Simulation summary

crystal; symmetry; functional; remark; atomic volume [Å³/atom]; experiment
NaH4N3C3O4; P-1; PBE+D3(BJ); -; 9.9; volume = 9.97 Å³/atom (296 K, diffraction)
ordered In0.25Ga0.75As; Cm; SevenNet-l3i5+D3(BJ) (machine-learned potential); -; 24.3; -
InGaAsP; P3m1; PET-MAD-S 1.6 (machine-learned potential); -; 24.3; -
AgCuAl2; P-6m2; EAM (force field); doubtful: it relaxed to a cell whose proportions differ from the given one's by over 8%; 15.6; -
ordered ZrSe1.5Te0.5; Cm; PBE+D3(BJ); -; 25.5; -
Na2Zn2S3; P2_1/c; PET-OMAD-S (machine-learned potential); -; 21.1; -
NaCl-type SnSe; -; SevenNet-0 (machine-learned potential); -; 27.8; volume = 27.27 Å³/atom (diffraction)
ordered Cd0.6Zn0.4Te; Imm2; PBE; -; 33.4; -
Ag4Al3GaSe4Te4; C2; PET-OMat-S+D3(BJ) (machine-learned potential); -; 27.1; -
BaSrCuO3; C2/m; PBE; -; 16.3; -
LaScO3; R-3c; r²SCAN; -; 13.3; LaScO3 (Pnma): volume = 13.31 Å³/atom (diffraction)
ordered In2Sn0.5Ge0.5SiO7; Cm; LDA; -; 12.4; -
ordered Ga0.5In0.5As0.5Sb0.5; R3m; PBEsol; -; 29.1; -
LaSe; Immm; PET-OMAD-S (machine-learned potential); -; 27.3; LaSe (Fm-3m): volume = 27.65 Å³/atom (diffraction)
Ca2SnHfO6; P4mm; PBEsol; -; 13.5; -
ZrPtSi2; Pmn21; PBEsol; -; 15.4; -
Y4Hf3ZrO14; R-3m; PBE; -; 13.2; -
CsCl-type AgF; -; PBEsol; -; 12.9; AgF (Fm-3m): volume = 14.89 Å³/atom (diffraction)
chalcopyrite CuAlSe2; -; PET-OMAD-S (machine-learned potential); -; 21.3; volume = 21.54 Å³/atom (diffraction)
L1₀-ordered AgAu; -; PET-OMat-S (machine-learned potential); -; 17.8; -
ordered Sn0.5Si2.5C; Amm2; GFN1-xTB (tight binding); -; 16.5; -
ordered Ga0.75Al0.25Sb; Cm; LDA; -; 27.9; -
RbKTiCl6; F-43m; PET-MAD-S 1.6 (machine-learned potential); -; 27.1; -
Ga4N3As; Pmm2; MACE-MPA-0 (machine-learned potential); -; 14.0; -
ordered Zr0.5Ti0.5O2; I-4m2; MACE-MPA-0 (machine-learned potential); -; 13.4; -
ZnO; P42/mnm; MACE-MPA-0 (machine-learned potential); -; 13.0; ZnO (P63mc): volume = 11.90 Å³/atom (293 K, diffraction)
SnS2; Fd-3m; PBE; -; 24.3; -
Li3AgBe4P4; I4mm; PBE; -; 13.5; -
TiO2; P3121; MACE-MPA-0 (machine-learned potential); -; 19.7; TiO2 (P42/mnm): volume = 10.41 Å³/atom (diffraction)
TiSe; Pnma; PBE; -; 17.6; volume = 17.56 Å³/atom (diffraction)
In4AsSb3; Amm2; PET-OMat-S+D3(BJ) (machine-learned potential); -; 33.4; -
NbCoPb; F-43m; MACE-MPA-0 (machine-learned potential); -; 18.8; -